Computed values

* Ba3In2O4S2(101) surface [I4/mmm, tetragonal], 8.4 Å film: DFT (PBEsol) surface energy σ 0.74 J m-2
* zirconium titanium oxide ZrTiO4 [Pmma, orthorhombic]: HSE06 hybrid DFT heat of formation -3.30 eV atom⁻¹; vs lab value: ZrTiO4 (alloy, Pbcn): formation enthalpy -2024 kJ/mol (298.15 K, oxide-melt solution calorimetry)
* InAl4P4As(11-20) surface [R3m, rhombohedral], 7.9 Å film: HSE06 hybrid DFT average nearest-neighbor distance ⟨dNN⟩ 2.363 Å, slab thickness between the outermost nuclei 6.781 Å, closest atom–atom distance 2.315 Å
* calcium nickel silicide CaNi4Si6 [I-42m, tetragonal], (001)-oriented surface, 12.6 Å film: MS-PBEl E_vac − EF 4.15 eV
* intermetallic MnCo5Ga2(100) surface [I4/mmm, tetragonal], 6.0 Å film: HISS (remark: doubtful: it includes the strain energy of another functional's geometry) surface energy σ 1.19 J m-2
* strontium calcium gallium silicide SrCaGaSi [Amm2, orthorhombic], Ta_{Ca}, 1 in 7: DFT (PBEsol) (remark: doubtful: it relaxed to a cell whose proportions differ from the given one's by over 8%) energy of substitution 2.67 eV
* intermetallic InAuNiSn(010) surface [C2/m, monoclinic], 6.2 Å film: HSE06 hybrid DFT (remark: doubtful: it includes the strain energy of another functional's geometry) surface energy σ 0.95 J m-2
* scandium molybdenum oxide ScMoO2 [R-3m, rhombohedral], (11-20)-oriented surface, 10.6 Å film: r2SCAN meta-GGA average nearest-neighbor distance ⟨dNN⟩ 2.044 Å, slab thickness between the outermost nuclei 9.195 Å, closest atom–atom distance 1.980 Å
* lanthanum platinum selenide La6PtSe5 [C2/m, monoclinic], (010)-oriented surface, 12.8 Å film: DFT (PBEsol) surface energy σ 0.95 J m-2
* Sc2S [P63/mmc], (10-10) surface, 14.8 Å film: DFT (PBEsol) E_vac − EF 3.02 eV
* BaSr2RuSb2O6 [P3m1, trigonal]: HSE06 hybrid DFT (remark: doubtful: it includes the strain energy of another functional's geometry) alloy formation enthalpy from the P-3m1 parent compounds Ba3RuSb2O6 and Sr3RuSb2O6 1.533 meV per atom
* Ni2AgSn4 [R-3m], (0001) surface, 8.8 Å film: BEEF-vdW average DOS within approximately ±0.2 eV of the Fermi level 0.739 states/eV per atom
* niobium palladium telluride NbPdTe2 [P2_1/c, monoclinic], sheet, 1 layer: rVV10 heat of formation -0.25 eV atom⁻¹
* intermetallic La3Cu2Zn7(100) surface [C2/m, monoclinic], 4.4 Å film: MACE-MPA-0 (machine-learned potential) surface energy σ 0.90 J m-2
* barium palladium germanide BaPdGe [P2_13, cubic]: r2SCAN+D3(BJ) cell volume per atom 25.8 A^3/atom
* francium potassium silver phosphide Fr3K2AgP2 [R-3m, rhombohedral]: DFT (PBEsol) heat of formation -0.20 eV atom⁻¹
* intermetallic NbW2Mo5 [I4/mmm, tetragonal]: r2SCAN meta-GGA cell volume per atom 15.9 A^3/atom
* cobalt selenide Co2Se3 [R-3c, rhombohedral], (0001)-oriented surface, 10.3 Å film: r2SCAN meta-GGA (remark: doubtful: so small a gap may close between the k-points) theoretical energy gap 0.09 eV
* MgZn5S2Se4 [Cm, monoclinic], V_{Zn}⁰ (site 3 of 5), 24-atom cell: rev-vdW-DF2 (remark: doubtful: the moment doesn't fit the electron count, so bands are partly filled on this k-mesh) total spin magnetic moment of the cell 0.979 Bohr magnetons, largest single-site spin moment (m_max) 0.147 Bohr magnetons
* intermetallic Sc8Ag4Zn3Cd [Fmm2, orthorhombic]: DFT (PBEsol) cell volume per atom 19.1 A^3/atom
* GaAl2PSb2(100) surface [Imm2, orthorhombic], 8.4 Å film: N12-SX CBM depth below vacuum 3.76 eV
* In2Ga5P6As [P1], neutral Ga vacancy (site 1 of 5), 42-atom cell: HSE06 hybrid DFT (remark: doubtful: the moment doesn't fit the electron count, so bands are partly filled on this k-mesh) theoretical largest spacing between adjacent energy levels near the Fermi level 1.484 eV, theoretical occupied-unoccupied gap 0.000 eV, total spin magnetic moment of the cell 1.25 Bohr magnetons, largest single-site spin moment (m_max) 0.300 Bohr magnetons
* SrCaY4S8 [R3m], neutral S vacancy (next to 1 Sr and 3 Y), 28-atom cell: HSE06 hybrid DFT theoretical largest spacing between adjacent energy levels near the Fermi level 2.316 eV, theoretical occupied-unoccupied gap 1.020 eV
* rhombohedral Zn2GeO4, V_{O}⁰ (site 3 of 4), 42-atom cell, from the pure elements: DFT-LDA (remark: doubtful: it includes the strain energy of another functional's geometry) ΔEf 4.30 eV